We ran N12 on Ta4IrCo (P4/mcc, no. 124) and found that its near-Fermi-level density of states (DOS, window half-width ≈ 0.4 eV) is 0.893 states/eV per atom.

When a neutral Zr interstitial in Hf3ZrIn3 (P63/m) (28-atom cell) is calculated with rev-vdW-DF2, the near-Fermi-level density of states (DOS, window half-width ≈ 0.4 eV) is 0.734 states/eV per atom.

We ran r2SCAN meta-GGA on a silicon dopant on a phosphorus site (SiP) (site 3 of 3) in Ga6Al2N5P3 (Cm, no. 8) (site fraction 1/6) and found that its near-Fermi-level density of states (DOS, window half-width ≈ 0.4 eV) is 0.061 states/eV per atom.

We ran r2SCAN meta-GGA on a cobalt dopant on a rhodium site (CoRh) in Ir3Rh2 (I4/mmm, no. 139) (site fraction 1/10) and found that its near-Fermi-level density of states (DOS, window half-width ≈ 0.4 eV) is 1.052 states/eV per atom, its spin polarization near the Fermi level is 0.49 % and its largest on-site spin moment is 2.087 μB.

When a neutral oxygen interstitial defect (O_i) in TiMo6Al (C2/m, no. 12) (24-atom simulation cell) is calculated with r²SCAN+D3(BJ)-ATM, the near-Fermi-level density of states (DOS, window half-width ≈ 0.4 eV) is 0.608 states/eV per atom.

We ran DFT (PBEsol) on a gadolinium dopant on a scandium site (GdSc) in rock-salt ScS (Fm-3m, no. 225) (site fraction 1/16) and found that its near-Fermi-level density of states (DOS, window half-width ≈ 0.4 eV) is 0.558 states/eV per atom, its spin polarization near the Fermi level is -6.19 %, its total spin moment per cell is 6.484 μB and its largest on-site spin moment is 6.812 μB.

We ran DFT (PBEsol) on Sc6TeSSe (Cm, no. 8) and found that its near-Fermi-level density of states (DOS, window half-width ≈ 0.4 eV) is 0.910 states/eV per atom and its mixing energy relative to Sc6Te2Se and Sc6S2Se in the C2/m structure is 11.53 meV atom⁻¹.

We ran DFT (PBEsol) on Mg5PdIn (P4/mmm, no. 123) and found that its near-Fermi-level density of states (DOS, window half-width ≈ 0.4 eV) is 0.352 states/eV per atom.

When a phosphorus dopant on a nitrogen site (PN) (site 3 of 6) in ZrTiN2 (P4mm, no. 99) (site fraction 1/24) is calculated with r2SCAN meta-GGA, the near-Fermi-level density of states (DOS, window half-width ≈ 0.4 eV) is 0.402 states/eV per atom.

When L10 NiPt (P4/mmm) is calculated with mBEEF (remark: doubtful: the cells may be in different spin or electronic states, so their differences needn't come from the stated change), the near-Fermi-level density of states (DOS, window half-width ≈ 0.4 eV) is 0.934 states/eV per atom, the spin polarization near the Fermi level is -53.19 % and the largest on-site spin moment is 1.009 μB. Measurements on Ni0.5Pt0.5 (alloy, Fm-3m) find an ordered moment of 0.28 μB (for Ni, magnetic diffuse neutron scattering).

When a tungsten dopant on a titanium site (WTi) (site 1 of 5) in Ti5Ta3N4 (P4mm, no. 99) (site fraction 1/20) is calculated with HSE06 hybrid DFT, the near-Fermi-level density of states (DOS, window half-width ≈ 0.4 eV) is 0.437 states/eV per atom.

We ran r²SCAN+D3(BJ)+SOC on a neutral native lanthanum interstitial (La_i) in MgLa14Bi (P4/mmm, no. 123) (32-atom simulation cell) and found that its near-Fermi-level density of states (DOS, window half-width ≈ 0.4 eV) is 1.247 states/eV per atom.